First-principles data

| crystal | symmetry | theory | volume [Å³/atom] | lab value |
|---|---|---|---|---|
| Lu₂Ge₂O₇ (lutetium pyrogermanate) | C2/m | r²SCAN | 13.7 | Lu2Ge2O7 (P41212): volume = 12.57 Å³/atom (diffraction) |